{"compound": "Tm2InTe", "space_group": "Cmcm", "method": "r2SCAN+rVV10", "remark": "4f levels left out", "theoretical bandgap [eV]": 0.00}
{"compound": "Y2TiN", "space_group": "Immm, no. 71", "system": "(001) surface", "method": "r2SCAN+rVV10", "surface energy per unit area [J/m²]": 1.02}
{"compound": "Sm2Pt9Al3", "space_group": "C2/c, no. 15", "method": "r2SCAN", "calculated density [g/cm^3]": 15.04, "energy above the convex hull of competing phases [meV/atom]": 5, "N(EF) [per eV per atom]": 0.36}
{"compound": "ZnHfO3", "space_group": "R3c, no. 161", "method": "HSE06", "E_f [eV per atom]": -2.73}
{"compound": "PaOsAl2", "space_group": "P21/m, no. 11", "method": "r2SCAN", "calculated density [g/cm^3]": 10.70, "energy above the convex hull of competing phases [meV/atom]": 58, "cohesion energy [eV per atom]": 5.93, "N(EF) [per eV per atom]": 0.66}
{"compound": "AgCSO3F3", "space_group": "R-3, no. 148", "system": "carriers: electrons", "method": "HSE06", "me* (HSE06, lightest direction) [m0]": 0.81, "assured m*_DOS,e (HSE06) [m0]": 1.80, "Nv*K* (electrons, HSE06)": 1.8, "assured Nv*K* for electrons (HSE06)": 1.8, "min[E_CB2(k) − E_CB1(k)] for k near the CBM (HSE06) [eV]": 2.85, "min[E_CB2(k) − E_CB1(k)] for k near the CBM (HSE06, up to 5 eV) [eV]": 2.85}
{"compound": "MgTeO4", "space_group": "Cmcm, no. 63", "method": "r2SCAN", "magnetic moment per atom [μB/atom]": 0.00}
{"compound": "K3Ca2RuO6", "space_group": "C2/m, no. 12", "method": "r2SCAN", "theoretical minimum direct band gap [eV]": 1.76}
{"compound": "BeZnSi2P4", "space_group": "I-4, no. 82", "system": "point defect Te(P)", "method": "a hydrogen-like model (on r2SCAN's band mass)", "remark": "a hydrogen-like estimate", "donor level below the CBM (HSE06) [eV]": 0.05, "HSE06 trap depth of the deepest defect level, relative to the nearest band edge [eV]": 0.05}
{"compound": "Y3Ni2Cu9", "space_group": "Immm", "method": "r2SCAN", "magnetic moment per atom [μB/atom]": 0.00}
{"compound": "Sc3InS6", "space_group": "Fdd2", "method": "HSE06 with spin-orbit coupling", "difference between the direct and fundamental band gaps (HSE06+SOC) [eV]": 0.00, "Eg(HSE06) − Eg(HSE06+SOC) [eV]": 0.02}
{"compound": "TaMn2B4", "space_group": "Immm", "method": "r2SCAN", "E_f [eV per atom]": -0.60}
{"compound": "Sr12MgCo5Si12O42", "space_group": "P1, no. 1", "method": "r2SCAN+U", "cell volume per atom [Å3/atom]": 13.9}
{"compound": "KTb2CuS4", "space_group": "Cmcm, no. 63", "system": "(130) surface", "method": "r2SCAN", "remark": "4f levels left out", "IP [eV]": 4.46}
{"compound": "Ga5As3Te3", "space_group": "Pc, no. 7", "method": "r2SCAN", "cell volume per atom [Å3/atom]": 26.5}
{"compound": "BaBi2O4", "space_group": "C2/m, no. 12", "method": "HSE06", "theoretical bandgap [eV]": 3.77}
{"compound": "BiGa32Al15O72", "space_group": "P3, no. 143", "method": "r2SCAN", "calculated density [g/cm^3]": 5.88, "energy above the convex hull of competing phases [meV/atom]": 45, "cohesion energy [eV per atom]": 5.34}
{"compound": "Bi10Mo3O24", "space_group": "C2, no. 5", "system": "point defect Br(O)", "method": "the study of a defect in HSE06 (with r2SCAN's lattice and size correction)", "donor level below the CBM (HSE06) [eV]": 1.56, "EA − E_VBM of the defect (HSE06) [eV]": 3.00, "HSE06 trap depth of the deepest defect level, relative to the nearest band edge [eV]": 1.56}
{"compound": "Mo3CoB3", "space_group": "Cmcm", "system": "(113) surface, no spin", "method": "r2SCAN", "surface energy per unit area [J/m²]": 3.23}
{"compound": "double perovskite Ba2MgWO6", "method": "HSE06", "cell volume per atom [Å3/atom]": 13.3, "lab value": "volume = 13.35 Å³/atom (diffraction)"}
{"compound": "GaAl7O12", "space_group": "R-3", "system": "Li on Ga's site", "method": "the study of a defect (r2SCAN, against HSE06's band edges, with one trapped carrier's self-interaction removed)", "energy of formation of the defect with the Fermi energy at the gap centre, in the growth limit that favours it [eV]": 0.22}
{"compound": "NbO2", "space_group": "P21/c, no. 14", "method": "HSE06", "cell volume per atom [Å3/atom]": 11.6, "lab value": "NbO2 (I41/a): volume = 11.72 Å³/atom (diffraction)"}
{"compound": "Ni3Ir2", "space_group": "I4/mmm", "method": "r2SCAN", "highest magnetic moment on any atom [μB]": 0.70, "saturation magnetization [T]": 0.26, "absolute value of the spin polarization at EF [%]": 31}
{"compound": "Ti2ReOs", "space_group": "Fm-3m, no. 225", "method": "r2SCAN+rVV10", "magnetic moment per atom [μB/atom]": 0.00}